First-principles data

NiPt3S4 (R3m) / rev-vdW-DF2 / DOS near EF (about ±0.2 eV) 0.574 states/eV per atom
In3CoLu2 (P63/mmc), ferromagnetic configuration / PBE / theoretical band gap Eg 0.00 eV
ordered Cs0.5Rb0.5H (P4/mmm) / PBE / atomic volume 30.7 A^3/atom
TaVSi2 (Cmmm) / PBE (remark: doubtful) / DOS near EF (about ±0.2 eV) 0.593 states/eV per atom
MnPt3O8 (C2/m), +0.75% biaxial strain in the (001) plane / PBE / magnetic moment 0.25 μB/atom
vacancy-ordered double perovskite Rb2TeCl6 (Fm-3m) / PET-OMat-S (machine-learned potential) (remark: without LO-TO splitting) / highest optical phonon frequency at Γ 279 cm⁻¹ [expt.: highest zone-centre phonon 300 cm⁻¹ (powder, Raman)]
RhCo (P-3m1) / PBEsol / DOS near EF (about ±0.4 eV) 1.253 states/eV per atom / largest on-site spin moment 1.758 μB
ScAlO3 (Cm) / PBEsol / incompressibility 163 GPa [expt.: ScAlO3 (orthorhombic perovskite, Pnma): bulk modulus 218 GPa (298 K)]
TaLi7O6 (R3) / HSE06@PBE / theoretical direct band gap 6.534 eV
MoSe2, two-dimensional structure, strained +1% along both in-plane axes / LDA / elastic strain energy 2.453 meV per atom / average in-plane stress (tensile positive) 1.454 N/m
In2Mn3Re3C2 (Pmmm) / r²SCAN (remark: not the ground state) / DOS near EF (about ±0.2 eV) 0.458 states/eV per atom / spin polarization around the Fermi energy -42.70 % / largest on-site spin moment 3.095 μB
GaB5P3As3 (P3m1) / PET-OMat-S (machine-learned potential) (remark: without LO-TO splitting) / highest optical phonon frequency at Γ 750 cm⁻¹
ZnSnTe2 (R3m) / rev-vdW-DF2 / theoretical direct band gap 0.632 eV
ordered W0.25Mo0.75Se1.25Te0.75 (P3m1) / r²SCAN (remark: doubtful: the gap is so narrow that the bands may be inverted) / direction-averaged hole mass mh (harmonic mean) 1.221 m_0
SnHf2O6 (I4/mmm) / PBEsol / calculated density 9.855 g/cc / mean nearest-neighbour distance 2.182 Å / unit-cell parameter a 3.568 Å / lattice parameter c 15.13 Å / average nearest-neighbor distance at the 8-coordinate Sn site 2.194 Å
ordered Cd0.5Zn0.5Te (P3m1) / PET-OMAD-S+D3(BJ) (machine-learned potential) (remark: without LO-TO splitting) / highest optical phonon frequency at Γ 190 cm⁻¹